DFT results

r2SCAN+rVV10 run on KCuSe (Pnma) finished: atomic volume = 25.1 Å³ per atom [measured: KCuSe (P63/mmc): volume = 24.06 Å³/atom (diffraction)]
r2SCAN run on BiMgSbO6 (P42nm) finished: atomic volume = 12.0 Å³ per atom
r2SCAN run on Zr5Ge3Te (130) (Cmcm) finished: workfunction = 3.90 eV
r2SCAN+rVV10 run on SeO2 (Pbcm) finished: E_form = -0.72 eV atom⁻¹ [measured: SeO2 (P42/mbc): formation enthalpy = -226 kJ/mol, or -0.781 eV/atom]
r2SCAN run on Mn3Ta7O20 (Cmmm), v_O^{0}, O-rich finished: energy of formation = 5.65 eV
band alignment in G0W0 (on r2SCAN's bands) run on LiTlBaMgMoO4(PO4)2 (0001) (P-3) finished: ionization energy (G0W0) = 10.63 eV, G0W0 electron affinity of the most stable surface = 5.65 eV
r2SCAN run on KAlO(TeO3) (Cmc21) finished: magnetization M = 0.00 μB per atom
r2SCAN+U run on NiS2O7 (P21) finished: calculated electronic band gap = 4.54 eV